| Formula | Space group | Case | Method | Remark | Highest Γ-point phonon frequency [cm⁻¹] | measured |
|---|---|---|---|---|---|---|
| CsZnBiBr₆ | P312 | - | DFT (PBEsol) | without LO-TO splitting | 171 | - |
| ScBiO₂I₂ | P4mm | cell parameters taken from YBiO₂I₂ | rVV10 | without LO-TO splitting | 430 | - |
| cobaltous oxide | P4₂/mmc | - | DFT (PBEsol) | without LO-TO splitting | 620 | CoO (Fm-3m): highest zone-centre phonon 335.2 cm⁻¹ (295 K, infrared reflectivity) |
| TiAs | P-6m2 | - | DFT-LDA | without LO-TO splitting | 288 | - |
| Sn₃SeS₅ | P3m1 | (0001)-plane biaxial strain: +1.5% | PET-MAD-S 1.6+D3(BJ) (machine-learned potential) | without LO-TO splitting | 355 | - |
| C11b Ti₂Pd | - | - | DFT-LDA | without LO-TO splitting | 323 | - |
| Li2O | Pnma | -1.2% biaxial strain in the (001) plane | DFT (PBEsol) | without LO-TO splitting | 675 | unstrained Li2O (antifluorite, Fm-3m): highest zone-centre phonon 520 cm⁻¹ (powder, Raman spectroscopy) |
| Nb₂MoIr | Fm3̄m | - | DFT (PBEsol) | without LO-TO splitting | 215 | - |
| thortveitite-type scandium pyrosilicate | - | (001)-plane biaxial strain: -2.4% | r2SCAN meta-GGA | without LO-TO splitting | 1196 | - |
| magnesium dioxide | Pa3̄ | (001)-plane biaxial strain: -4.5% | SevenNet-0 (machine-learned potential) | without LO-TO splitting | 730 | - |
| Ir₇Rh | Fm3̄m | - | GFN1-xTB (tight binding) | without LO-TO splitting | 164 | - |
| Pd₅Pb | R32 | - | EAM (force field) | without LO-TO splitting | 173 | - |
| AlSnSe3 | P-31m | on the lattice of InSnSe3 | r2SCAN+D3(BJ) | without LO-TO splitting | 289 | - |
| Sn₂GeSi₅ | P3m1 | (0001)-plane biaxial strain: -1.6% | HSE06 hybrid DFT | without LO-TO splitting | 474 | - |
| BN | P-6m2 | -4.5% uniaxial strain along [1-100], other dimensions held | GFN1-xTB (tight binding) | without LO-TO splitting | 1415 | unstrained BN (hexagonal, AA' stacking, P63/mmc): highest zone-centre phonon 1367 cm⁻¹ (infrared spectroscopy) |
| CdZn₃Se₃Te | R3m | - | DFT-LDA | without LO-TO splitting | 243 | - |
| Pb₂MgSn₂S₅ | R3̄m | cell parameters taken from Pb₂CdSn₂S₅ | r2SCAN meta-GGA | without LO-TO splitting | 273 | - |
| C16 Zr2Ni | I4/mcm | +0.75% uniaxial strain along [110] | HSE06 hybrid DFT | without LO-TO splitting | 206 | - |
| MgCd₂S₃ | P3̄m1 | - | AM05 | without LO-TO splitting | 314 | - |
| In₂Al₃P₅ | I4̄m2 | - | HSE06 hybrid DFT | without LO-TO splitting | 456 | - |
| Ba2YO3F | P4/nmm | - | HSE06 hybrid DFT | without LO-TO splitting | 572 | - |
| CaYIr₂Ga | Imm2 | shear strain of +4.5% between the [001] and [100] directions | PET-MAD-S 1.6 (machine-learned potential) | without LO-TO splitting | 233 | - |
| Al4P2AsSb | R3m | at 4 GPa | DFT (PBEsol) | without LO-TO splitting | 450 | - |
| CdZn₄S₂Te₃ | R3m | (101̄0)-plane biaxial strain: -1.6% | MACE-MPA-0+D3(BJ) (machine-learned potential) | without LO-TO splitting | 307 | - |